Simulation summary

[MACE-MPA-0 (machine-learned potential)] titanium iridium palladium silicide (Ti₂IrPdSi₄) [Pm], +3% isotropic strain within the (001) plane: mean atomic volume = 14.5 Å³/atom
[rev-vdW-DF2] bismuth telluride (Bi₈Te₉) [R3̄m]: mean atomic volume = 36.2 Å³/atom [observed: volume 34.02 Å³/atom (diffraction)]
[TPSS] Au-Sn compound Au₃Sn [Fm3̄m], fixed Au₃Pb cell: average DOS within approximately ±0.2 eV of the Fermi level = 0.198 states/eV per atom, ⟨v_F⟩ = 11.65 10⁵ m/s
[HSE06@PBE] LaYO3 [P3m1], +1.2% uniaxial strain along [1-100]: theoretical E_g = 5.91 eV